| formula | space group | system | measured | functional | remark | result |
|---|---|---|---|---|---|---|
| L21 Co2SnV | - | - | - | PET-OMat-S (machine-learned potential) | - | longitudinal speed of sound in a polycrystal 5.341 km/s; transverse speed of sound in a polycrystal 2.604 km/s; elastic Debye temperature 364.9 K |
| CuInMn2S4 | I-42m | at the lattice parameters of CuMn2InSe4 | - | HSE06 | - | mean electron effective mass 0.25 electron masses |
| SbSe2 | C2/m | biaxially strained by +2% in the (001) plane | - | HSE06+D3 | - | strain normal to the (001) plane -2.169 % |
| CsBi2 | Fd-3m | - | - | PBEsol | - | bulk modulus 33 GPa |
| CrPt5 | Pm | at the lattice parameters of CrAu5 | - | BEEF-vdW | - | calculated band gap 0.0 eV |
| Br2Cl2In2Pb | C2/m | biaxially strained by +1.2% in the (001) plane | - | r2SCAN+rVV10 | - | longest distance from Pb to its first shell of neighbours 3.007 Å; strain normal to the (001) plane -3.475 % |
| Cd2ScZn | Fm-3m | - | - | PET-MAD-S 1.6 (machine-learned potential) | - | shear modulus (Hill average) 21.01 GPa; Young's modulus (Hill average) 57.68 GPa; elastic constant C11 89.36 GPa; elastic constant C12 68.74 GPa; elastic constant C44 33.69 GPa; Poisson's ratio (Hill average) 0.373 |
| Ta5AlC2 | P-6m2 | on the lattice of Hf5AlC2 | - | MVS | - | calculated band gap 0.0 eV |
| Pd5Ru4 | I4/mmm | - | - | PBEsol | without LO-TO splitting | highest zone-center phonon frequency 282 cm⁻¹ |
| Au5Zn3 | P4/mmm | biaxially strained by +1.5% in the (001) plane | - | MS-PBEl | - | density of states within about 0.2 eV of the Fermi level 0.235 states/eV per atom |
| Cu3NiTi12 | I4/mmm | +2% strain applied along the [110] axis | - | AM05 | - | density of states within about 0.4 eV of the Fermi level 1.122 states/eV per atom |
| AuGa | P2_1/m | - | - | BLYP | - | density of states within about 0.2 eV of the Fermi level 0.269 states/eV per atom |
| H2Mn | I4/mmm | under 5 GPa pressure | - | PBEsol | not the ground state; doubtful | magnetocrystalline anisotropy (positive for an easy axis) -0.194 meV/atom; magnetocrystalline anisotropy per volume (positive for an easy axis) -5.690 MJ/m³ |
| CH7F5N6O2S | P-1 | under 2 GPa pressure | CH7F5N6O2S (P-1) at ambient pressure: volume 10.11 Å³/atom (293 K, diffraction) | CHGNet 0.3.0+D3(BJ) (machine-learned potential) | doubtful: it relaxed to a cell whose proportions differ from the given one's by over 8% | volume 9 Å³ per atom |
| C3H9ClSi | P2_1/m | shear strain of +1.8% between the [001] and [010] directions | - | HSE06+D3 | - | calculated smallest direct gap 7.237 eV; energy relative to the unstrained cell 0.032 meV/atom; shear stress 0.065 GPa |
| La3MgO | Pm-3m | under 0.5 GPa pressure | - | vdW-DF2 | - | density of states within about 0.2 eV of the Fermi level 0.880 states/eV per atom |
| MgPb2Te4Zn | I-4 | - | - | PET-OMat-S (machine-learned potential) | - | lowest optical phonon at the zone centre (negative if imaginary) 27.91 cm⁻¹ |
| ordered Ge2.5Si1.5C3 | Cm | biaxially strained by -2% in the (001) plane | - | r2SCAN | - | volume 12 Å³ per atom |
| Au4Mn2Ni3 | C2/m | - | - | HISS | - | net magnetic moment 1.3 μB per atom |
| Ta7Li6 | R-3m | - | - | r2SCAN | - | density 10.40 g/cm³; mean distance to the nearest neighbour 2.554 Å; lattice constant a 4.846 Å; lattice constant c 30.82 Å; mean distance from the Li site to its 12 nearest neighbours 2.808 Å |
| B4Fe4PdPt | P4/m | antiferromagnetic order between adjacent (001) planes | - | WC | - | net magnetic moment 0.0 μB per atom |
| SeSi | P6_3mc | - | - | RPA@r2SCAN | - | formation energy 0.3 eV per atom |
| A15 AuV3 | - | -0.5% strain applied along the [001] axis | unstrained AuV3 (Pm-3m): volume 15.57 Å³/atom (diffraction) | MS-PBEl | - | volume 14 Å³ per atom |
| C22H12N2O2S | P-1 | - | - | DD-r2SCANH | - | calculated band gap 2.5 eV |